DFT results

crystal	symmetry	case	method	remark	result	experiment
GaAl3N4	P-43m, #215	-	HSE06	-	calculated width of the largest electronic gap close to EF 4.641 eV; calculated HOMO-LUMO gap 4.641 eV	Al0.75Ga0.25N (alloy, wurtzite, P63mc): band gap 5.25 eV (film, 300 K, deep-UV photoluminescence)
Dy2TaNbO8	P2, #3	-	MACE-MPA-0 (machine-learned potential)	-	bulk modulus 148 GPa	-
4H-SnS2	P63mc	sheet, 2 layers	PBEsol+D3(BJ)	doubtful	VBM depth below vacuum 6.47 eV	SnS2 (P-3m1): ionisation energy 6.44 eV (single crystal, 300 K, slight surface contamination, possible band bending, XPS)
fluorite-type niobium dihydride	Fm-3m, #225	neutral Nb vacancy, periodic cell with 48 atoms	TPSS	-	mean density of states in a window of roughly ±0.4 eV centred on EF 0.374 states/eV per atom	-
Mg2ZnO3(10-10) surface	P-3m1, #164	thickness t = 7.8 Å	PBEsol	-	CBM depth below vacuum 3.95 eV	-
ScIn2GaO6	R3, #146	neutral antisite In on the Sc sublattice, 40-atom supercell, referenced to the pure elements	PBEsol	-	E_f 4.80 eV	-
Ga2SeS	P3m1, #156	2D sheet, number of layers: 3	HSE06@PBE	-	calculated E_gap 2.12 eV	-
CuPt-ordered Ga2PAs	R3m	(11-20) surface, 9.7 Å film	PBE	-	CBM depth below vacuum 4.30 eV	-
α-copper indium diselenide	-	Cd atom occupying an In lattice site, substitution level 1/8	PBE	-	lattice parameter a 5.849 Å; length of lattice vector c 11.86 Å; mean distance between the dopant and its 4 nearest neighbours 2.670 Å; atomic volume change ΔΩ/Ω0 -0.332 %	-
iron diantimonide(001) surface	Pnnm, #58	thickness t = 6.2 Å	PBE	doubtful	mean density of states in a window of roughly ±0.2 eV centred on EF 0.890 states/eV per atom	-
Ta6Fe7 mu phase	-	-	PBEsol	-	mean density of states in a window of roughly ±0.4 eV centred on EF 1.067 states/eV per atom; spin polarisation near the Fermi level -8.34 %; highest spin magnetic moment among all atomic sites 1.308 Bohr magnetons	-
SiSn(010) surface	Cm, #8	4.2-Å-thick slab passivated with hydrogen	PBEsol	-	CBM depth below vacuum 3.17 eV	-